First-principles data

r2SCAN with independent particles and HSE06's gap, at long wavelengths run on BGGSe (space group P1), gap: HSE06, wavelength: 589, thickness: 500 finished: long-wavelength refractive index (IPA) = 2.53, zero-frequency birefringence at the independent-particle level = 0.078
r2SCAN with independent particles and HSE06's gap, at long wavelengths run on KCuHfS3 (space group Cmcm), gap: HSE06, wavelength: 589, thickness: 500 finished: long-wavelength refractive index (IPA) = 2.54, zero-frequency birefringence at the independent-particle level = 0.360
r2SCAN with independent particles and HSE06's gap, at long wavelengths run on wolframite-type ScTaO4 (space group P2/c), gap: HSE06, wavelength: 265, thickness: 500 finished: long-wavelength refractive index (IPA) = 2.08, zero-frequency birefringence at the independent-particle level = 0.081
r2SCAN+U with independent particles and HSE06's gap, at long wavelengths run on Mg3NiO4 (space group Pm-3m), gap: HSE06, wavelength: 589, thickness: 500 finished: long-wavelength refractive index (IPA) = 1.82, zero-frequency birefringence at the independent-particle level = 0.000
r2SCAN with independent particles and G0W0's gap, at long wavelengths run on MgGaF5 (space group C2221), gap: G0W0, wavelength: 157, thickness: 500 finished: long-wavelength refractive index (IPA) = 1.39, zero-frequency birefringence at the independent-particle level = 0.006
r2SCAN with independent particles and HSE06's gap, at long wavelengths run on lithium zinc phosphide (space group F-43m), gap: HSE06, wavelength: 589, thickness: 500 finished: long-wavelength refractive index (IPA) = 2.90, zero-frequency birefringence at the independent-particle level = 0.000
r2SCAN+U with independent particles and HSE06's gap, at long wavelengths run on Mg3FeO4 (space group C2/m), gap: HSE06, wavelength: 589, thickness: 500 finished: long-wavelength refractive index (IPA) = 1.82, zero-frequency birefringence at the independent-particle level = 0.015
r2SCAN+rVV10 with independent particles and HSE06's gap, at long wavelengths run on AgMg2InTe4 (space group I-42m), gap: HSE06, wavelength: 589, thickness: 500 finished: long-wavelength refractive index (IPA) = 2.57, zero-frequency birefringence at the independent-particle level = 0.029
r2SCAN+U with independent particles and HSE06's gap, at long wavelengths run on monoclinic magnesium tungstate, gap: HSE06, wavelength: 589, thickness: 500 finished: long-wavelength refractive index (IPA) = 2.09, zero-frequency birefringence at the independent-particle level = 0.102; vs measured: refractive index = 1.988 (at 633 nm, least principal value, prism coupler)
r2SCAN+rVV10 with independent particles and HSE06's gap, at long wavelengths run on AgZn2InTe4 (space group I-42m), gap: HSE06, wavelength: 589, thickness: 500 finished: long-wavelength refractive index (IPA) = 2.86, zero-frequency birefringence at the independent-particle level = 0.006